| crystal | symmetry | case | theory | result | measured |
|---|---|---|---|---|---|
| Sb2FeGaO6 | R3, #146 | (0001) in-plane biaxial strain of -3%, no out-of-plane cell relaxation | GGA-PBEsol | net magnetic moment 0.50 μB/atom | - |
| AgCoAs2O7 | P21, #4 | - | PBE+U | formation energy -1.37 eV/atom | - |
| Cs2LiInBr6 | Fm-3m | at 1.5 GPa | GGA-PBE | volume 31.2 Å³/atom | - |
| PbSbAsO6 | P-31c, #163 | (0001) biaxial strain, ε = +1.2% | r²SCAN+rVV10 | calculated band gap 2.20 eV | - |
| OsSbS | P21/c, #14 | - | revTPSS | calculated smallest direct gap 1.369 eV | band gap 1.2 eV (powder, 300 K, handbook value) |
| CuPt-ordered In0.5Ga0.5Sb | - | (0001) biaxial strain, ε = +0.75% | PET-OMat-S (machine-learned potential) | volume 33.7 Å³/atom | - |
| Li2Co3Ni3C2 | P-4m2, #115 | same cell size and shape as Mg2Co3Ni3C2 | RPBE | net magnetic moment 0.16 μB/atom | - |
| In3Ga2AlAs6 | C222 | - | GGA-PBEsol | bulk modulus 62 GPa | - |